{"formula": "ordered MgS0.75Te0.25", "sg": "P3m1", "xc": "PBEsol", "remark": "without LO-TO splitting", "highest-frequency Γ mode without LO–TO splitting [cm⁻¹]": 384}
{"formula": "Li2GeTeO6", "sg": "R3", "case": "under biaxial strain of +2% in the (0001) plane", "xc": "PBE+D3(BJ)", "calculated minimum vertical band gap [eV]": 1.648, "expt.": "unstrained Li2GeTeO6 (R3): band gap 4.65 eV (powder, diffuse reflectance)"}
{"formula": "MnFeCo4Ni2", "sg": "P3m1", "xc": "r²SCAN", "N(E) within ~0.2 eV of EF [states/eV per atom]": 0.659, "degree of spin polarisation around EF [%]": -53.05, "maximum site-projected spin moment [Bohr magnetons]": 3.065}
{"formula": "K3NaTe2O6", "sg": "P-3", "case": "under biaxial strain of -1.2% in the (0001) plane", "xc": "PBEsol", "conduction-band effective mass [m_e]": 1.16}
{"formula": "PdPtNi6Si8", "sg": "Pm", "xc": "MACE-MPA-0 (machine-learned potential)", "enthalpy of formation [eV/atom]": -0.52}
{"formula": "ordered InP0.5As0.5", "sg": "Ima2", "xc": "LAK", "calculated band-gap energy [eV]": 0.99}
{"formula": "InGaO3", "sg": "R-3", "case": "uniaxial strain ∥ [1-100]: -2.4%", "xc": "PBEsol", "remark": "doubtful", "mh* (harmonic average over directions) [m_e]": 1.418}
{"formula": "NiO", "case": "2D sheet, biaxial in-plane strain ε = -0.75%", "xc": "PBEsol", "electron work function [eV]": 4.91}